- Ru4Pb3Si (ruthenium lead silicide) (space group R3, #146): PET-MAD-S 1.6 (machine-learned potential) elastic constant C44 32.66 GPa
- C15 ZrFe2 (space group Fd-3m), -2.25% uniaxial strain along [110]: DFT-PBEsol mass density 8.155 g/cm^3, avg. NN distance rNN 2.560 Å, shortest Zr nearest-neighbour distance 2.831 Å, distance from Zr to its farthest first-shell neighbor 3.012 Å, mean lateral strain ε_lat 0.685 % [measured: unstrained ZrFe2 (C15 Laves, Fd-3m): density = 7614 kg/m³ (polycrystal, theoretical density from lattice constant, XRD)]
- InAuS (indium gold sulfide) (space group Pma2, #28): DFT-PBEsol density of states within about 0.4 eV of the Fermi energy 0.155 states/eV per atom
- TiVGe2Si2 (space group C2, #5): revPBE (remark: doubtful: it includes the strain energy of another functional's geometry) formation energy -0.32 eV/atom
- PbCu2S2 (lead copper sulfide) (space group I4/mmm, #139): rSCAN calculated minimum direct band gap 0.387 eV
- HfZr2TiN4 (hafnium zirconium titanium nitride) (space group Pmm2, #25): DFT-PBEsol density of states within about 0.2 eV of the Fermi energy 0.289 states/eV per atom
- GaAlO3 (gallium aluminum oxide) (space group R3c, #161), uniaxially strained by -1% along [0001]: SevenNet-l3i5 (machine-learned potential) (remark: without LO-TO splitting) highest optical phonon frequency at Γ 690 1/cm
- cubic perovskite CsCdF3, biaxially strained by +2% in the (001) plane: GW (G0W0 from PBE) calculated minimum direct band gap 7.126 eV
- Cr2Te3 (chromium telluride) (space group P-31c, #163), biaxially strained by +3% in the (0001) plane, cell otherwise fixed: DFT-PBEsol (remark: doubtful) E_strained − E_unstrained 15.14 meV atom⁻¹
- Cs2FeNiF6 (cesium iron nickel fluoride) (space group R3m, #160): DFT-r2SCAN total magnetic moment per atom 0.20 μB/atom
- VPtS4 (space group P2/m), at 1 GPa: DFT-PBE total magnetic moment per atom 0.18 μB/atom
- Sn3SiO8 (space group R-3, #148): DFT-r2SCAN average electron effective mass 0.21 m0
- BaSb2 (barium antimonide) (space group P21/m, #11), uniaxially strained by +2.4% along [001]: DFT-r2SCAN (remark: doubtful) density of states within about 0.2 eV of the Fermi energy 0.103 states/eV per atom
- MgI2 (magnesium iodide) (space group R-3m, #166), biaxially strained by +1.5% in the (0001) plane: r²SCAN+rVV10 calculated electronic band gap 3.67 eV
- Ta2VNbO10 (tantalum vanadium niobium oxide) (space group Amm2, #38): DFT-PBE calculated electronic band gap 1.85 eV
- Ge2SeTe (space group P4/mmm, #123): DFT-r2SCAN frequency of the lowest Γ-point optical mode (negative values denote imaginary frequencies) -128.3 1/cm
- TaNb3P4 (tantalum niobium phosphide) (space group Pmm2, #25): DFT-PBEsol formation energy -1.09 eV/atom
- AlIn4GaTe6 (aluminum indium gallium telluride), atomically thin sheet: HSE06@PBE calculated electronic band gap 2.00 eV
- Ba2AlNbO6 (barium aluminum niobium oxide) (space group P4/mmm, #123): r²SCAN+D3(BJ)-ATM volume per atom 12.8 Å³ per atom
- Ag5CuSn2 intermetallic (space group Pmm2, #25), biaxially strained by -2% in the (010) plane: DFT-PBE cell parameter a 4.720 Å, b lattice parameter 6.109 Å, c-axis lattice parameter 5.111 Å, mass density 9.468 g/cm^3, avg. NN distance rNN 2.905 Å, shortest Cu nearest-neighbour distance 2.876 Å
- InGaN2 (space group P3m1): vdW-DF-C09 frequency of the lowest Γ-point optical mode (negative values denote imaginary frequencies) 101.2 1/cm
- Mg6AuCu intermetallic (space group P4/mmm, #123): PET-OMat-S (machine-learned potential) frequency of the lowest Γ-point optical mode (negative values denote imaginary frequencies) 60.42 1/cm
- Cu2FeSiTe4 (space group Fmm2, #42), biaxially strained by +1.6% in the (001) plane, cell otherwise fixed: PBE+U highest spin magnetic moment among all atomic sites 3.563 μB
- ZrHfO4 (zirconium hafnium oxide) (space group Cmmm, #65): GW (G0W0 from PBE) calculated minimum direct band gap 5.274 eV
- Sc2InGaS6 (space group R3): DFT-r2SCAN mass density 3.715 g/cm^3, avg. NN distance rNN 2.486 Å, cell parameter a 6.445 Å, c-axis lattice parameter 17.40 Å, average nearest-neighbor distance at the 4-coordinate S site 2.581 Å
- hexagonal close-packed V: PET-OMat-S (machine-learned potential) volume per atom 13.9 Å³ per atom [measured: V (Im-3m): volume = 13.78 Å³/atom (diffraction)]
- V2W2Se7Te (space group P3m1), on the lattice of Ta2W2Se7Te: DFT (LDA) (remark: doubtful: the smearing may have much effect on the result) total magnetic moment per atom 0.11 μB/atom
- GaAsP2Se6 (space group P21, #4): rev-vdW-DF2 volume per atom 24.7 Å³ per atom
- Si2GeO6 (space group C222), +0.8% uniaxial strain along [100]: HSE06@PBE calculated minimum direct band gap 6.462 eV
- HfFe5Sn2Ge2 (hafnium iron tin germanide) (space group Cm, #8): DFT-PBE shortest Ge nearest-neighbour distance 2.512 Å, distance from Ge to its farthest first-shell neighbor 3.078 Å
- GeSi7 (space group Pmm2), at 2 GPa: DFT-PBEsol calculated electronic band gap 0.37 eV
- TaHf2NbSi4 (space group Pmmm): MACE-MPA-0 (machine-learned potential) formation energy -0.35 eV/atom